First-principles data

DFT-LDA predicts that Ga₃AlN₂As₂ (No. 8) has a density of states within about 0.2 eV of the Fermi level of 0.132 states/eV per atom.
LAK predicts that HfTi2C (Cmmm) has a density of states within about 0.2 eV of the Fermi level of 0.665 states/eV per atom and a mean Fermi velocity of 3.232 10⁵ m/s.
HSE06 hybrid DFT predicts that HfZr₃Ag₂ (No. 99) has a density of states within about 0.2 eV of the Fermi level of 0.372 states/eV per atom.
HISS predicts that ZrNiCuSi₂ (No. 119) has a density of states within about 0.2 eV of the Fermi level of 0.180 states/eV per atom, a shear modulus (Hill average) of 102.5 GPa, a Young's modulus (Hill average) of 258.0 GPa, an elastic constant C11 of 282.0 GPa, an elastic constant C12 of 112.8 GPa and an elastic constant C13 of 129.5 GPa.
r2SCAN-L predicts that rock-salt ZrN (Fm-3m) has a density of states within about 0.2 eV of the Fermi level of 0.344 states/eV per atom, a mean Fermi velocity of 9.860 10⁵ m/s, a Drude plasma energy (mean over directions) of 8.635 eV and a resistivity times mean free path, ρλ (mean over directions) of 6.731 10⁻¹⁶ Ω m². When ZrN (Fm-3m) is measured, the plasma energy is 7.66 eV (film, 295 K, Drude-Lorentz fit to published optical spectra).
r2SCAN meta-GGA predicts that CsCl-type iron monosilicide (remark: doubtful: the average over energy may be far from the value at the Fermi level itself, and can even change the other way) has a density of states within about 0.2 eV of the Fermi level of 0.284 states/eV per atom.
PBEsol+SOC predicts that HfFeIrZn (No. 216) has a density of states within about 0.2 eV of the Fermi level of 1.163 states/eV per atom, a largest spin moment on one atom of 1.081 μB and a largest orbital moment on one atom, in size of 0.092 μB.
r2SCAN meta-GGA predicts that Ag₄CaBi₂ (No. 166) has a density of states within about 0.2 eV of the Fermi level of 0.163 states/eV per atom.
PBEsol+SOC predicts that Mn4Al3Si (P4/mmm) (+2.25% biaxial strain in the (001) plane, other dimensions held) has a density of states within about 0.2 eV of the Fermi level of 0.840 states/eV per atom, a largest spin moment on one atom of 1.997 μB and a largest orbital moment on one atom, in size of 0.048 μB.
r2SCAN+SOC gives InBiO₂ (No. 194) ((11-20)-plane biaxial strain: -1.2%) a density of states within about 0.2 eV of the Fermi level of 0.157 states/eV per atom, an energy relative to the unstrained cell of 3.258 meV/atom and a mean in-plane stress, positive in tension of -2.702 GPa.
vdW-DF-cx gives ZrSeTe (No. 12) (+0.8% [100] uniaxial strain) a density of states within about 0.2 eV of the Fermi level of 0.143 states/eV per atom.
HSE06 hybrid DFT gives V3In (Pm-3n) a density of states within about 0.2 eV of the Fermi level of 1.271 states/eV per atom.